Formula	Space group	Case	expt.	Theory	Remark	Result
InNiO3	R3c	(11-20) surface, 7.8 Å thick layer	-	DFT (r2SCAN)	-	surface formation energy 1.28 J m⁻²
TaRh2	Cmmm	(010) surface, 11.9 Å thick layer	-	PET-OMat-S (machine-learned potential)	-	surface formation energy 2.63 J m⁻²
TaVO5	Pnma	carbon incorporated on the oxygen sublattice (site 3 of 4), site fraction 1/20	-	DFT (r2SCAN)	-	calculated largest energy gap near the Fermi level 1.460 eV; calculated energy gap between occupied and unoccupied states 1.460 eV
La2Pt4InSi3	C222	Ge substituting for Si (4-fold site), 1 in 9	-	vdW-DF	-	density of states within about 0.4 eV of the Fermi energy 0.516 states/eV per atom
NaHgSe	C2/m	(010) surface, 13.4 Å thick layer	-	HSE12	-	ionisation energy 5.45 eV
β′-molybdic oxide	-	gold incorporated on the molybdenum sublattice (6-fold site), site fraction 1/8	undoped MoO3 (Pnma): band gap 2.9 eV (direct)	TASK	-	calculated largest energy gap near the Fermi level 0.761 eV; calculated energy gap between occupied and unoccupied states 0.761 eV
L12 Ag3In	-	-	-	HSEsol	-	density of states within about 0.4 eV of the Fermi energy 0.251 states/eV per atom
FeGeOS	P212121	(010) surface, 7.2 Å film	-	hybrid DFT (HSE06)	-	net spin moment 0.75 μB/atom
zircon-type scandium vanadate	-	sulfur incorporated on the oxygen sublattice, site fraction 1/24	-	OFR2	doubtful: it includes the strain energy of another functional's geometry	substitution energy E_sub 3.90 eV
Ta2WCo9	P-3m1	(0001) surface, 6.2 Å thick layer	-	PBEsol+SOC	-	surface formation energy 2.98 J m⁻²
RaPo3	P4/mbm	-	-	DFT (PBEsol)	-	lowest Γ-point phonon frequency excluding acoustic modes (imaginary reported as negative) 27.90 cm-1
WMo3SSe7	P3m1	V substituting for Mo (site 1 of 3), 1 in 12	-	rVV10	-	a-axis length 3.340 Å; lattice parameter c 25.95 Å; mean dopant–neighbour distance over the 6 closest atoms 2.516 Å; change in average atomic volume -0.377 %
Al2WO6	P42/mnm	V substituting for W, 1 in 4	-	hybrid DFT (HSE06)	doubtful	total spin moment per cell 0.999 μ_B
Rb3TeF	Pm-3m	-	-	DFT (PBEsol)	-	volume 32.8 Å³ per atom
TiSn2PtSe8	P3m1	tantalum incorporated on the tin sublattice (site 1 of 2), site fraction 1/6	-	hybrid DFT (HSE06)	-	calculated energy gap between occupied and unoccupied states 0.000 eV
CsCl-type LaAg	-	-	-	DFT (r2SCAN)	-	enthalpy of formation -0.26 eV per atom
YScPd2Ga2	P-3m1	(11-20) surface, 8.8 Å film	-	WC	-	work function φ 3.81 eV
Bi3GaO6	P21/c	-	-	DFT-LDA	-	calculated smallest direct gap 2.083 eV
Ru3CoNi2	Cm	(010) surface, 6.5 Å film	-	BEEF-vdW	-	net spin moment 0.36 μB/atom
nickel monoxide (NiO)	R-3m	-	band gap 4.0 eV (powder, O K-edge x-ray emission and absorption)	CAM-B3LYP	doubtful: the step to a band edge, which was taken from another method's bands, may not hold here	calculated largest energy gap near the Fermi level 7.520 eV; calculated energy gap between occupied and unoccupied states 7.520 eV
CoTeBr	C2/m	free-standing 2D crystal, thickness 1 layer	-	r2SCAN+rVV10	-	ionisation energy 5.63 eV
MoCoNi2	I4/mmm	-	-	PET-OMat-S (machine-learned potential)	-	lowest Γ-point phonon frequency excluding acoustic modes (imaginary reported as negative) 170.5 cm-1
CoB	I41/amd	(110) surface, 5.2 Å film	-	hybrid DFT (HSE06)	-	work function φ 5.08 eV
K2As3	Fmmm	neutral As vacancy (site 1 of 2), 30-atom cell	-	hybrid DFT (HSE06)	doubtful	calculated largest energy gap near the Fermi level 0.378 eV